{"compound": "IrNi4Zn5", "space_group": "P4/mmm", "method": "PET-OMat-S (machine-learned potential)", "C44 [GPa]": 100.9, "νH": 0.375}
{"compound": "NiBi2O6(001) surface", "space_group": "P4_2/mnm", "system": "t_film = 19.5 Å", "method": "LDA", "remark": "doubtful", "largest on-site spin moment [Bohr magnetons]": 0.485}
{"compound": "Nb3Ru4Cu(100) surface", "space_group": "I4/mmm", "system": "t_film = 11.0 Å", "method": "HISS", "average DOS within approximately ±0.2 eV of the Fermi level [states/eV per atom]": 0.359}
{"compound": "Ir2Sn", "space_group": "Pnma", "method": "HSEsol+SOC", "average DOS within approximately ±0.4 eV of the Fermi level [states/eV per atom]": 0.359}
{"compound": "Na5LaW4O16", "space_group": "I4_1/a", "method": "HSE", "a-axis length [Å]": 11.69, "unit-cell parameter c [Å]": 11.53, "experiment": "a = 11.633, c = 11.543 Å (300 K, powder XRD)"}
{"compound": "Sr2Pd3", "space_group": "C2/c", "system": "barium atom occupying a strontium lattice site, 1 of 12 replaced", "method": "r²SCAN", "a-axis length [Å]": 5.598, "b [Å]": 10.13, "unit-cell parameter c [Å]": 8.317, "average of the 15 shortest interatomic distances from the doping site [Å]": 3.476, "relative change in mean atomic volume [%]": 0.731}
{"compound": "CoCl3", "space_group": "C2/m", "system": "sheet, 3 layers", "method": "HISS", "VBM depth below vacuum [eV]": 8.87}
{"compound": "KRbLiHgF6", "space_group": "F-43m", "method": "r²SCAN-L", "calculated VBM–CBM gap [eV]": 0.00}